DFT results

1. In$_{4}$BiP$_{3}$ [I4mm]: PBEsol formation energy 0.13 eV per atom
2. K4CuAlF8 [C2/m]: SevenNet-l3i5 (machine-learned potential) formation energy -2.81 eV per atom
3. PbB$_{2}$C$_{2}$ [I4/mcm]: PBE formation energy 0.35 eV per atom
4. CsRbSnBr$_{2}$Cl$_{4}$ [I$\bar{4}$m2]: LDA formation energy -1.68 eV per atom
5. scheelite-type rubidium pertechnetate: WC (remark: doubtful: it includes the strain energy of another functional's geometry) formation energy -1.73 eV per atom
6. La$_{2}$Ni$_{2}$In [P4/mbm]: r2SCAN formation energy -0.44 eV per atom
7. YB4 [P4/mbm]: PET-OMat-S (machine-learned potential) formation energy -0.59 eV per atom; vs measured: formation enthalpy -261.7 kJ/mol (UB4 type, 298 K, reaction calorimetry with Pt)
8. Pd$_{2}$SiGe [Pmc2$_{1}$]: WC formation energy -0.52 eV per atom
9. CeRuPO [P4/nmm]: MACE-MPA-0 (machine-learned potential) formation energy -2.12 eV per atom
10. GaIn$_{2}$P$_{2}$As [Cm]: r2SCAN formation energy -0.39 eV per atom
11. PbO [Pmn21]: r2SCAN+D3(BJ) (remark: doubtful: it includes the strain energy of another functional's geometry) formation energy -1.31 eV per atom; vs measured: PbO (litharge, P4/nmm): formation enthalpy -217.3 kJ/mol, or -1.126 eV/atom (298 K)
12. CdMnTe2 [P-3m1]: revPBE (remark: doubtful: it includes the strain energy of another functional's geometry) formation energy -0.17 eV per atom
13. diplatinum silicide [Pnma]: PBEsol formation energy -0.66 eV per atom; vs measured: Pt2Si (I4/mmm): formation enthalpy -190 kJ/mol (298.15 K, calorimetry)
14. Cs$_{2}$PbSnI$_{6}$ [Pmc2$_{1}$]: PBE formation energy -1.18 eV per atom
15. In$_{3}$AsSb$_{2}$ [P3m1]: PBE (remark: doubtful: it includes the strain energy of another functional's geometry) formation energy -0.14 eV per atom
16. CrFeN2 [P3m1]: SevenNet-0 (machine-learned potential) (remark: doubtful: it relaxed to a cell whose proportions differ from the given one's by over 8%) formation energy -0.30 eV per atom
17. MnCoPdNi [Pmm2]: PET-OMat-S (machine-learned potential) formation energy -0.02 eV per atom
18. TaNbMo$_{2}$As$_{8}$ [P1]: optB88-vdW (remark: doubtful: it includes the strain energy of another functional's geometry) formation energy -0.31 eV per atom
19. Ni8Mg3MnSn4 [Pm-3m]: SevenNet-0 (machine-learned potential) formation energy -0.26 eV per atom
20. HfTa$_{2}$C$_{3}$ [P2/m]: r2SCAN formation energy -0.90 eV per atom
21. Y$_{3}$Sc$_{4}$N$_{7}$ [C2/m]: PBEsol formation energy -1.94 eV per atom
22. SrCaSi$_{4}$ [P2/c]: SCAN (remark: doubtful: it includes the strain energy of another functional's geometry) formation energy -0.36 eV per atom
23. wurtzite mercuric selenide: PBEsol formation energy -0.19 eV per atom; vs measured: HgSe (F-43m): formation enthalpy -43.3 kJ/mol
24. BiSb$_{3}$Se$_{3}$Te$_{3}$ [Cm], 2D slab, layer number N = 1: PET-MAD-S 1.6+D3(BJ) (machine-learned potential) formation energy -0.17 eV per atom
25. AlB$_{3}$Sb$_{4}$ [P$\bar{4}$3m]: r2SCAN (remark: doubtful: it includes the strain energy of another functional's geometry) formation energy 0.36 eV per atom
26. ScBN2 [C2/m]: PBE formation energy -1.06 eV per atom
27. AgGaBr$_{4}$ [C2/m]: PET-OMat-S+D3(BJ) (machine-learned potential) formation energy -0.83 eV per atom
28. zirconium titanate [Pc]: PBE formation energy -3.21 eV per atom; vs measured: ZrTiO4 (Pbcn): formation enthalpy -2024.1 kJ/mol (298 K)
29. TiMo$_{3}$S$_{6}$Se$_{2}$ [Cm]: PBE+D3(BJ) formation energy -0.96 eV per atom
30. SnGeSb$_{4}$Te$_{8}$ [P2/m], 2D slab, layer number N = 1: LDA (remark: doubtful: it includes the strain energy of another functional's geometry) formation energy -0.07 eV per atom
31. Lu$_{2}$TaNbO$_{8}$ [P2]: r2SCAN (remark: doubtful: it includes the strain energy of another functional's geometry) formation energy -3.58 eV per atom
32. In$_{4}$AlAs$_{4}$Sb [I$\bar{4}$]: SCAN (remark: doubtful: it includes the strain energy of another functional's geometry) formation energy -0.34 eV per atom